Formula	Symmetry	System	Theory	Remark	Result	observed
Al4 Ni3 Pt1	No. 123	+2.4% biaxial strain parallel to (001)	LDA	-	DOS at E$_{F}$ 0.380 states/eV per atom	-
Mo1 Se4 W1	-	free-standing 2D crystal, strained +3% along both in-plane axes	PBEsol	-	ionization energy 5.40 eV	-
wurtzite GaP	P63mc	-2.4% uniaxial strain along [0001], other dimensions held	r2SCAN	-	strain energy 7.797 meV/atom; uniaxial stress (tension positive) -5.046 GPa	-
B1 Ga1 P2	No. 115	-	PBE+D3(BJ)	doubtful: the gap is so narrow that the bands may be inverted	CBM effective mass 0.25 mₑ	-
Al3 Co1	No. 123	uniaxially strained by +2.4% along [100], zero transverse strain	WC	-	electronic density of states near the Fermi level (within about 0.2 eV) 0.487 states/eV per atom; mean magnitude of the group velocity on the Fermi surface 5.515 10⁵ m/s	-
CdZnSe2	P3m1	-	PBE	-	mass per unit volume 5.230 g/cm^3; avg. NN distance r$_{NN}$ 2.538 Å; lattice parameter a 4.207 Å; c-axis lattice parameter 6.955 Å; shortest Cd nearest-neighbor distance 2.642 Å	-
Al2 Ru1	No. 139	at a pressure of 4 GPa	PBE	-	relative volume variation -2.240 %	-
Cd2 Se1 Te1	-	free-standing 2D crystal	LDA	-	electronic density of states near the Fermi level (within about 0.2 eV) 0.212 states/eV per atom	-
Co2 Fe1 Ni3	No. 12	at a pressure of 10 GPa	PBEsol	-	maximum distance from Ni to its first-shell neighbors 2.455 Å; relative volume variation -3.903 %	-
Ge1 Ir1 La1	No. 109	-	r2SCAN	-	mass per unit volume 9.838 g/cm^3; avg. NN distance r$_{NN}$ 2.668 Å; lattice parameter a 4.382 Å; c-axis lattice parameter 14.20 Å; average Ir-site bond length (3 nearest neighbors) 2.451 Å	-
SrSnS3	Pnma	+3% uniaxial strain along [100]	PBEsol	-	atomic volume 22.4 A^3/atom	-
Bi1 Pt1 Sb1	No. 146	-1.5% biaxial strain parallel to (0001)	PBEsol	-	atomic volume 23.6 A^3/atom	-
Ni3 O6 Te1	No. 146	-	PBEsol	-	heat of formation -0.84 eV atom⁻¹	formation enthalpy = -1265 kJ/mol, or -1.311 eV/atom (powder, 298 K, transpiration vapour pressure)
Br6 Cd1 Cs2 Pb1	No. 123	-	PET-OMat-S (machine-learned potential)	-	c$_{44}$ 5.37 GPa; Poisson's ratio (Voigt–Reuss–Hill average) 0.313; v$_{L}$ (polycrystal) 2.654 km/s; polycrystalline transverse sound velocity 1.385 km/s; Debye characteristic temperature from elastic data 135.4 K	-
Hf2 N5 Nb2 Ti1	No. 107	-	PET-OMAD-S (machine-learned potential)	-	wavenumber of the lowest-lying optical phonon at the Brillouin zone centre (negative if imaginary) 77.55 1/cm	-
rock-salt MgS	-	-	PBEsol	-	atomic volume 17.4 A^3/atom	volume = 17.61 Å³/atom (diffraction)
Al2 In1 O6 Sc1	No. 146	-	PBEsol	-	atomic volume 10.0 A^3/atom	-
2H-SiC	P63mc	+2% biaxial strain in the (11-20) plane, other dimensions held	MACE-MPA-0 (machine-learned potential)	-	wavenumber of the lowest-lying optical phonon at the Brillouin zone centre (negative if imaginary) 260.2 1/cm	-
Ga1 In3 S1 Se3	No. 156	-	LDA	-	K$_{0}$ 31 GPa	-
O6 Pb2 Sn1 Ti1	No. 123	-	mBJ	-	CBM effective mass 0.98 mₑ	-
Al4 Co2 Mn1 Ni1	No. 47	Pmmm ordering	PBE	-	electronic density of states near the Fermi level (within about 0.4 eV) 0.505 states/eV per atom; near-E$_{F}$ spin polarization -26.44 %; largest single-site spin moment (m$_{max}$) 1.287 μ_B	-
Nb1 S1 Se7 W3	No. 156	+1% [1$\bar{1}$00] uniaxial strain	GFN1-xTB (tight binding)	-	electronic density of states near the Fermi level (within about 0.4 eV) 0.292 states/eV per atom; strain energy 0.831 meV/atom; uniaxial stress (tension positive) 1.454 GPa	-
Ag1 Fe1 Hf2 O6	No. 146	-	r²SCAN+rVV10	doubtful: it includes the strain energy of another functional's geometry	heat of formation -2.61 eV atom⁻¹	-
NaLiAl2O4	C2221	-	PBEsol	-	heat of formation -2.65 eV atom⁻¹	-
Hf3 O8 Zr1	No. 121	+1.5% biaxial strain parallel to (100)	PBEsol	-	calculated band gap E$_{g}$ 4.40 eV	-
Ti2N2S	Cmc21	at 8 GPa	HSE06	-	calculated band gap E$_{g}$ 0.00 eV	-
orthorhombic MnAl$_{6}$	-	+0.75% biaxial strain parallel to (001)	PBE	-	electronic density of states near the Fermi level (within about 0.4 eV) 0.343 states/eV per atom; strain energy 1.120 meV/atom; mean in-plane stress σ$_{∥}$ (positive = tensile) 1.529 GPa	-
CuAu-I-type Ga$_{2}$AsSb	-	-2.4% biaxial strain parallel to (001)	PBEsol	-	strain energy 9.697 meV/atom; mean in-plane stress σ$_{∥}$ (positive = tensile) -2.532 GPa	-
Mo2 S2 Se1 Te1	No. 156	-0.5% biaxial strain parallel to (0001)	rVV10	doubtful	CBM effective mass 0.69 mₑ	-
Lu1 O4 Ta1	No. 65	-	PBEsol	-	heat of formation -3.21 eV atom⁻¹	-
N4 Nb1 Ti2 V1	No. 12	-	PBE	doubtful: it includes the strain energy of another functional's geometry	heat of formation -1.37 eV atom⁻¹	-
rutile (TiO$_{2}$)	-	-0.5% biaxial strain parallel to (001)	r²SCAN+D3(BJ)	-	atomic volume 10.3 A^3/atom	unstrained TiO2 (P42/mnm): volume = 10.41 Å³/atom (diffraction)